Simulation summary

GW (G0W0@r2SCAN) gives orthorhombic-II HfO2 a calculated largest energy gap near the Fermi level of 4.888 eV and a calculated HOMO-LUMO gap of 4.888 eV. Measurements on HfO2 (phase not stated) find a band gap of 5.5 eV (approximate).
HSE06 gives Mo substituting for Sb in YCd2SbO6 [R3] (1 in 4) a calculated largest energy gap near the Fermi level of 2.139 eV, a calculated HOMO-LUMO gap of 1.347 eV, a M_tot per cell of 1 μ_B and a largest atomic spin magnetic moment of 0.838 μ_B.
r2SCAN predicts that O substituting for N in CsC2N2I3 [Pmmn] (1 in 8) has a calculated largest energy gap near the Fermi level of 1.876 eV and a calculated HOMO-LUMO gap of 0.983 eV.
M06 gives GaAlBN3 [Cmc2_1, #36] a calculated largest energy gap near the Fermi level of 5.894 eV and a calculated HOMO-LUMO gap of 5.894 eV.
HSE06 predicts that the C(Se) defect in zinc blende CdSe [F-43m, #216] (1 in 16) has a calculated largest energy gap near the Fermi level of 1.105 eV and a calculated HOMO-LUMO gap of 0.000 eV. When undoped CdSe (sphalerite, F-43m) is measured, the band gap is 1.7 eV (300 K, direct).
HSE06 predicts that the Nb(Ge) defect in alpha-GeTe [R3m, #160] (1 in 27) has a calculated largest energy gap near the Fermi level of 0.748 eV, a calculated HOMO-LUMO gap of 0.748 eV, a M_tot per cell of 3 μ_B and a largest atomic spin magnetic moment of 2.132 μ_B. When undoped GeTe (R3m) is measured, the optical gap is 0.5 eV.
DD-r2SCANH gives the neutral v(F) defect (3-fold site) in Sr2CuF6 [Cmce, #64] (36-atom cell) (remark: doubtful) a calculated largest energy gap near the Fermi level of 5.699 eV.
PBEsol predicts that Ba3Sc2Cu2O5S2 [I4/mmm] has a calculated largest energy gap near the Fermi level of 1.613 eV and a calculated HOMO-LUMO gap of 1.613 eV. Experiment gives it a band gap of 3.27 eV (powder, diffuse reflectance).
DD-r2SCANH predicts that CaHfS3 [Pnma] has a calculated largest energy gap near the Fermi level of 2.554 eV and a calculated HOMO-LUMO gap of 2.554 eV.
r2SCANh predicts that the Ti(Hg) defect in stannite Cu2HgGeS4 (1 in 5) (remark: doubtful) has a calculated largest energy gap near the Fermi level of 0.675 eV. Measurements on undoped Cu2HgGeS4 (high-temperature orthorhombic, Pmn21) find a band gap of 1.6 eV.
HSEsol gives w-BN [P63mc] a calculated largest energy gap near the Fermi level of 6.354 eV and a calculated HOMO-LUMO gap of 6.354 eV. When BN (hexagonal, P63/mmc) is measured, the band gap is 6.5 eV (approximate).
HSE06 predicts that the O(F) defect (site 1 of 3) in SnF3 [C2/c, #15] (1 in 36) (remark: doubtful) has a calculated largest energy gap near the Fermi level of 1.391 eV.
HSE06+D3(BJ) predicts that P substituting for Te (site 4 of 4) in Ga8Te4SeS3 [Pm] (1 in 8) has a calculated largest energy gap near the Fermi level of 1.188 eV and a calculated HOMO-LUMO gap of 0.000 eV.
HSE06 gives the Cl(Se) defect (site 2 of 2) in Na2PdSe2 [Cmc2_1, #36] (5% Cl) a calculated largest energy gap near the Fermi level of 1.407 eV and a calculated HOMO-LUMO gap of 0.000 eV.
HSE06 gives ZnGa4As4S [R3m] a calculated largest energy gap near the Fermi level of 1.475 eV and a calculated HOMO-LUMO gap of 1.475 eV.
HSE06 gives the Sb(Te) defect in Rb2TeCl2Br4 [I4/m, #87] (1 in 4) a calculated largest energy gap near the Fermi level of 1.481 eV, a calculated HOMO-LUMO gap of 0.776 eV, a M_tot per cell of 1 μ_B and a largest atomic spin magnetic moment of 0.185 μ_B.
HSE06 gives the Bi(Zn) defect (site 2 of 2) in Zn3WN4 [Pmn2_1, #31] (1 in 12) a calculated largest energy gap near the Fermi level of 1.371 eV, a calculated HOMO-LUMO gap of 0.715 eV, a M_tot per cell of 1 μ_B and a largest atomic spin magnetic moment of 0.137 μ_B. Experimentally, undoped Zn3WN4 (Pmn21) has a band gap of 4.0 eV (powder, diffuse reflectance).
r2SCAN+D4 gives the Br(S) defect in Zn5SSe3Te [R3m, #160] (1 in 4) a calculated largest energy gap near the Fermi level of 0.927 eV and a calculated HOMO-LUMO gap of 0.000 eV.
PBEsol predicts that GdInO3 [P63cm] has a calculated largest energy gap near the Fermi level of 1.734 eV and a calculated HOMO-LUMO gap of 1.734 eV.
LDA predicts that Au2SeCl2 [P-1, #2] has a calculated largest energy gap near the Fermi level of 0.941 eV and a calculated HOMO-LUMO gap of 0.154 eV.
PBEsol gives Mg2Cd4Se3Te3 [Cm, #8] a calculated largest energy gap near the Fermi level of 0.610 eV and a calculated HOMO-LUMO gap of 0.610 eV.
HSE06 predicts that the Pt(Rh) defect in a sheet of RhAlCl6 (1 in 4) has a calculated largest energy gap near the Fermi level of 2.111 eV, a calculated HOMO-LUMO gap of 2.111 eV, a M_tot per cell of 1 μ_B and a largest atomic spin magnetic moment of 0.554 μ_B.
PBEsol predicts that YGe2NbO8 [I-4m2] has a calculated largest energy gap near the Fermi level of 3.001 eV and a calculated HOMO-LUMO gap of 3.001 eV.
B3LYP gives a neutral Tl vacancy (5-fold site) in Tl2Se2O5 [P1] (27-atom cell) a calculated largest energy gap near the Fermi level of 2.866 eV, a calculated HOMO-LUMO gap of 1.465 eV, a M_tot per cell of 1 μ_B and a largest atomic spin magnetic moment of 0.253 μ_B.
r2SCAN+rVV10 gives the Mo(Ti) defect (site 2 of 2) in La4Ti3O12 [R-3, #148] (1 in 6) a calculated largest energy gap near the Fermi level of 2.357 eV and a calculated HOMO-LUMO gap of 0.000 eV. Measurements on undoped La4Ti3O12 (R-3) find a band gap of 3.95 eV (powder, diffuse reflectance onset).
HISS+SOC predicts that HfSn4S6Se4 [P3m1] has a calculated largest energy gap near the Fermi level of 1.070 eV and a calculated HOMO-LUMO gap of 1.070 eV.
HSEsol predicts that the neutral v(In) defect (site 1 of 4) in ordered In2S1.5Se1.5 [Cm, #8] (30-atom cell) has a calculated largest energy gap near the Fermi level of 0.881 eV, a calculated HOMO-LUMO gap of 0.881 eV, a M_tot per cell of 1 μ_B and a largest atomic spin magnetic moment of 0.367 μ_B.
HSE06 predicts that the Bi(Ni) defect in Mg3NiO4 [Pm-3m, #221] (1 in 8) (remark: doubtful: the moment doesn't fit the electron count, so bands are partly filled on this k-mesh) has a calculated largest energy gap near the Fermi level of 2.990 eV, a calculated HOMO-LUMO gap of 0.000 eV, a M_tot per cell of 1.25 μ_B and a largest atomic spin magnetic moment of 1.624 μ_B.
r2SCAN predicts that the neutral Se(Ni) defect (next to 2 S and 4 Se) in a sheet of ordered NiSe1.5S0.5 (36-atom cell) has a calculated largest energy gap near the Fermi level of 0.288 eV and a calculated HOMO-LUMO gap of 0.288 eV.
AM05 predicts that P substituting for Si (site 1 of 5) in Ti3Si5C8 [P3m1] (5% P) (remark: doubtful: the moment doesn't fit the electron count, so bands are partly filled on this k-mesh) has a calculated largest energy gap near the Fermi level of 0.582 eV and a calculated HOMO-LUMO gap of 0.000 eV.
HSE06 predicts that Zn8AgSe9 [P1, #1] (close pair) has a calculated largest energy gap near the Fermi level of 1.920 eV and a calculated HOMO-LUMO gap of 0.000 eV.
PBEsol predicts that the Ga(Pb) defect in PbB4O7 [Pmn2_1, #31] (1 in 4) (remark: doubtful) has a calculated largest energy gap near the Fermi level of 2.170 eV.